First-principles data

AlTaO4 (aluminum orthotantalate) (No. 115) / DFT-PBE / volume: 10.0 Å³ per atom [experiment: AlTaO4 (C2/m): volume 11.73 Å³/atom (diffraction)]
niobium tungsten molybdenum selenide NbW2MoSe8 (No. 25), -1.5% equibiaxial strain in (010) / r2SCAN+D3(BJ) / energy relative to the unstrained cell: 6.947 meV/atom / mean in-plane stress, positive in tension: -3.629 GPa